HSE06+D3(BJ) run on C10H18Br2N4S2Sn (space group No. 2) finished: theoretical E_g = 4.53 eV
TPSSh run on Zn6Se4TeS (space group No. 21) finished: theoretical E_g = 2.08 eV
HSE06+D3(BJ) run on C10H12N2 (space group Cc), at 1.5 GPa finished: theoretical E_g = 3.72 eV
DFT (PBEsol) run on Pd5AuCu8 (space group Amm2), at 2.5 GPa (remark: doubtful: it relaxed to a cell whose proportions differ from the given one's by over 8%) finished: theoretical E_g = 0.00 eV
r2SCAN+rVV10 run on Co4ZnIn3 (space group No. 123) finished: theoretical E_g = 0.00 eV
optB88-vdW run on WMoS4 (space group P-6m2), P-6m2 order with 0% unlike pairs finished: theoretical E_g = 1.01 eV [lab value: WMoS4 (alloy, P63/mmc): band gap 1.4 eV (photoluminescence at ambient conditions)]
GW (G0W0@PBE) run on 2H-SiGe finished: theoretical E_g = 0.84 eV [lab value: Si0.5Ge0.5 (alloy, amorphous): optical gap 1.43 eV (film, hydrogenated a-Si,Ge:H, about 50 at.% Ge, magnetron sputtered, Tauc plot)]
hybrid DFT (HSE06) run on SbGaO3 (space group R3m), on the lattice of SbAlO3 finished: theoretical E_g = 4.32 eV
MS2 run on 4H-silicon carbide (space group No. 186) finished: theoretical E_g = 2.55 eV [lab value: band gap 3.3 eV (4H, indirect)]
PBEsol+D3 run on Mg3Hg4Se2Te5 (space group No. 160), at 6 gigapascals finished: theoretical E_g = 0.16 eV
PBE0 run on ZnSiSbAs (space group No. 24) finished: theoretical E_g = 1.63 eV
hybrid DFT (HSE06) run on In2Al5As6Sb (space group R3m) finished: theoretical E_g = 0.36 eV
M06-SX run on Gd2MoO6 (space group No. 121), at 16 gigapascals finished: theoretical E_g = 5.08 eV [lab value: Gd2MoO6 (C2/c) at ambient pressure: band gap 3.28 eV (powder, absorption edge from reflection spectrum)]
hybrid DFT (HSE06) run on Pt2NiCu3 (space group C2/m) finished: theoretical E_g = 0.00 eV
hybrid DFT (HSE06) run on In4Hf2PbO12 (space group No. 1) finished: theoretical E_g = 2.90 eV
hybrid DFT (HSE06) run on Sr2SnO4 (space group P21/c) finished: theoretical E_g = 4.10 eV [lab value: Sr2SnO4 (Cmce): optical gap 4.6 eV (roughly, at an unstated temperature, by optical absorption)]